DFT results

D019 Ti3In, -0.5% (0001) biaxial strain by PET-OMat-S (machine-learned potential) → volume 18.1 Å³ per atom
V3As2 (P4/m, no. 83), -3% (110) biaxial strain by PBEsol → volume 13.6 Å³ per atom; vs experimental value: unstrained V3As2 (P4/m): volume 14.78 Å³/atom (diffraction)
ordered Pt2Al2.5In0.5 (Cm, no. 8) by PBEsol → volume 16.5 Å³ per atom
Lu2AsBi (P4/nmm, no. 129) by HSE06 → volume 30.3 Å³ per atom
Cs2SnF4I2 (I4/mmm) by PET-MAD-S 1.6+D3(BJ) (machine-learned potential) → volume 28.4 Å³ per atom
LiGaC4N4 (P-43m, no. 215) by r2SCAN → volume 20.7 Å³ per atom
L10 NiPd by EAM (force field) → volume 13.1 Å³ per atom
Ca3Al2In4 (C2/m, no. 12) by HSE06 (remark: doubtful: this method may have relaxed the cell to another structure than the given one) → volume 26.2 Å³ per atom
Y3PSb2 (P-3m1), -0.75% biaxial strain in the (0001) plane by AM05 → volume 26.1 Å³ per atom
AuGaOS (P21/c, no. 14) by MACE-MPA-0+D3(BJ) (machine-learned potential) → volume 17.6 Å³ per atom
PtSe (R-3m, no. 166) by optB88-vdW → volume 20.9 Å³ per atom
CdSbP (C2, no. 5) by r2SCAN → volume 26.9 Å³ per atom
Fe9Al8In4 (P1), +0.75% biaxial strain in the (100) plane by r2SCAN → volume 15.0 Å³ per atom
ordered Sn0.5Ge0.5AlP2 (Fmm2, no. 42) by r2SCAN → volume 21.3 Å³ per atom
SnO2 (tin(IV) oxide) (Ama2, no. 40) by MACE-MPA-0 (machine-learned potential) → volume 23.3 Å³ per atom; vs experimental value: SnO2 (P42/mnm): volume 11.91 Å³/atom (diffraction)
RhRu6 (R-3m, no. 166) by PET-OMAD-S (machine-learned potential) → volume 13.4 Å³ per atom
L21 Co2FeGa by PBEsol → volume 11.2 Å³ per atom; vs experimental value: volume 11.80 Å³/atom (diffraction)
Sc5Ag4In (P4/mmm, no. 123) by MACE-MPA-0 (machine-learned potential) → volume 20.9 Å³ per atom
LaPtPdIn (P63mc, no. 186) by r2SCAN → volume 22.0 Å³ per atom
LuVPO (Pmma, no. 51) by r2SCAN → volume 16.9 Å³ per atom
MnPdSeS3 (Cm, no. 8), +1.6% axial strain in the [010] direction by rev-vdW-DF2 → volume 18.0 Å³ per atom
NbNiNO (P4/nmm, no. 129) by BEEF-vdW → volume 9.7 Å³ per atom
ordered Cu2Si0.5Ge0.5Te3 (Cm, no. 8), -2.4% (100) biaxial strain by HSE12s → volume 26.0 Å³ per atom
OCl2 (I41/amd, no. 141), external pressure of 1 GPa by HSE06+D3 → volume 22.2 Å³ per atom